Simulation summary

Crystal & Symmetry & Case & Method & Remark & Result & expt. \\
\hline
Cs2RbTl3I6 & C2/m & - & HSE06 & - & volume 50.7 Å³/atom & - \\
Ni$_{10}$Mg$_2$As$_3$P & C2 & -1.5% isotropic strain within the (010) plane & WC & - & density of states within about 0.4 eV of the Fermi energy 0.622 states/eV per atom & - \\
Ta$_4$Zr$_2$TiHfGe$_4$ & P4mm & uniaxial strain ε = -2% along [100] & OFR2 & - & calculated band gap 0.00 eV & - \\
barium calcium titanium oxide (BaCaTi$_2$O$_6$) & Cm & - & MACE-MPA-0 (machine-learned potential) & - & enthalpy of formation -3.24 eV/atom & - \\
Re$_2$W$_2$S$_5$Te$_3$ & P3m1 & - & rev-vdW-DF2 & - & volume 20.0 Å³/atom & - \\
lead vanadium oxide (PbV$_2$O$_6$) & P-31m & - & r2SCAN & - & enthalpy of formation -2.28 eV/atom & PbV2O6 (Pnma): formation enthalpy -1842 kJ/mol (room-temperature solution calorimetry) \\
BaRhIrSn$_2$ intermetallic & P4/nmm & - & r2SCAN & doubtful: the k-mesh, or the interpolation on it, may be too coarse & density of states within about 0.2 eV of the Fermi energy 0.617 states/eV per atom & - \\
Zn$_4$Mg$_4$S$_7$Se & P3m1 & -3% isotropic strain within the (10-10) plane & HSE06 & - & volume 21.0 Å³/atom & - \\
Cd2Hg4S3Se3 & P3m1 & +3.6% biaxial strain in the (0001) plane & Stillinger-Weber (force field) & - & volume 27.6 Å³/atom & - \\
KTlPb2Br6 & R3 & - & LDA & - & reciprocal of the direction-averaged inverse hole effective mass 0.401 m₀ & - \\
CrAsSiO & Pmma & - & PET-OMat-S (machine-learned potential) & - & lowest optical phonon frequency at Γ (imaginary shown as negative) -169.3 1/cm & - \\
sodium lithium tantalum oxide (Na$_2$Li$_2$TaO$_4$) & C2/m & - & HSE06 & doubtful: a missing or small moment may come from starting with too little spin, or none & calculated band gap 0.00 eV & - \\